Simulation summary

1. Ta₂NbCN₂ in P3m1: PBEsol (remark: without LO-TO splitting) maximum zone-center phonon frequency (no LO-TO splitting) 681 cm^-1
2. scheelite-type SrMoO₄: PBE heat of formation -2.6 eV per atom [experimental value: formation enthalpy = -1549.3 kJ/mol (tetragonal, 298 K)]
3. NbAl₂Ir in P4/mmm: LDA D(E) averaged from about 0.2 eV below to about 0.2 eV above EF 0.550 states/eV per atom, mean Fermi speed 4.852 10⁵ m/s
4. TiAgAl₂ in P4/mmm: PBEsol ⟨ρλ⟩ (orientational average) 13.66 10⁻¹⁶ Ω m², basal-plane ρλ 16.58 10⁻¹⁶ Ω m², ρ0 × λ (∥ c) 10.11 10⁻¹⁶ Ω m², polycrystalline Poisson's ratio ν (Hill average) 0.269, vL (polycrystal) 6.111 km/s, transverse elastic wave velocity in the polycrystal 3.437 km/s
5. CuAu-ordered InGaP2 in P-4m2, +2% biaxial strain in the (001) plane, other dimensions held: rSCAN theoretical VBM–CBM gap 1.1 eV [experimental value: InGaP2 (phase not stated): band gap = 1.83 eV (p-type layer in tandem cell)]
6. Li₂CP₂ in I4/mmm: PET-OMat-S (machine-learned potential) elastic constant C44 2.33 GPa, polycrystalline Poisson's ratio ν (Hill average) 0.384
7. A15 V₃Co: SevenNet-0 (machine-learned potential) average volume per atom 13 Å³ per atom
8. Be₄Te₃Se in P4̄3m: PBEsol average volume per atom 21 Å³ per atom
9. Ca₂TeS in P4/mmm: LDA (remark: doubtful: it includes the strain energy of another functional's geometry) CaS–CaTe mixing energy (Fm3̄m endmembers as reference) 119.0 meV/atom
10. InBN2 in P-4m2: GW (G0W0@PBE) theoretical VBM–CBM gap 1.6 eV
11. NiRu in P4/mmm: PET-OMAD-S (machine-learned potential) VRH shear modulus G 126.7 GPa, modulus of elasticity (Hill average) 329.0 GPa, elastic constant C11 410.6 GPa, elastic constant C12 216.0 GPa, elastic constant C13 210.1 GPa, elastic constant C33 364.4 GPa
12. Ta₂VN₃ in P6̄: r²SCAN (remark: doubtful) D(E) averaged from about 0.2 eV below to about 0.2 eV above EF 0.168 states/eV per atom
13. AgCuAl in F-43m: r²SCAN heat of formation 0.1 eV per atom
14. Au2AgSn in P-6m2: PBE D(E) averaged from about 0.2 eV below to about 0.2 eV above EF 0.467 states/eV per atom, mean Fermi speed 8.164 10⁵ m/s
15. hexagonal MgB₂: r²SCAN D(E) averaged from about 0.2 eV below to about 0.2 eV above EF 0.219 states/eV per atom, mean Fermi speed 8.731 10⁵ m/s, directionally averaged bare plasma frequency 7.125 eV, unscreened plasma energy in the basal plane 7.288 eV, Drude plasma frequency for light polarized along c 6.787 eV, ⟨ρλ⟩ (orientational average) 9.233 10⁻¹⁶ Ω m² [experimental value: plasma energy = 6.3 eV (roughly, along c, from the spectral weight below 1.7 eV, at room temperature, by ellipsometry and reflectivity, on a single crystal), plasma energy = 6.3 eV (in the basal plane, 295 K, ellipsometry and reflectivity)]
16. cubic Na₃Sb: PBEsol average volume per atom 26 Å³ per atom [experimental value: Na3Sb (P63/mmc): volume = 29.48 Å³/atom (diffraction)]
17. body-centered cubic Rb: optB88-vdW average volume per atom 71 Å³ per atom [experimental value: volume = 88.14 Å³/atom (77 K, diffraction)]
18. RuSe2 in Pa-3, at 3 GPa: PBEsol VRH shear modulus G 106.5 GPa, modulus of elasticity (Hill average) 265.9 GPa, elastic constant C11 369.4 GPa, elastic constant C12 79.28 GPa, elastic constant C44 86.47 GPa
19. Mg2SiO4 in Fd-3m, +2.4% uniaxial strain along [001], other dimensions held: LAK theoretical VBM–CBM gap 5.9 eV [experimental value: unstrained Mg2SiO4 (forsterite, Pnma): band gap = 8.7 eV (300 K, normal-incidence specular reflectance)]
20. hexagonal CdS: LDA CBM effective mass 0.10 m_0 [experimental value: electron mass = 0.2 m_e (0 K)]
21. KAs₄O₆I in P6/mmm: r²SCAN average volume per atom 19 Å³ per atom [experimental value: volume = 18.45 Å³/atom (diffraction)]
22. TiAgIr2 in P4/mmm, on the lattice of TiAgAl2: PBEsol mean distance to the closest neighbouring atom 2.782 Å, mean distance between the iridium site and the 12 closest atoms 2.814 Å
23. Ca₃SbCl₃ in Pm3̄m: LDA min. optical phonon freq. at Γ (imag. as negative) 63.44 cm^-1
24. SiGe₃O₈ in Immm: PBEsol average volume per atom 9 Å³ per atom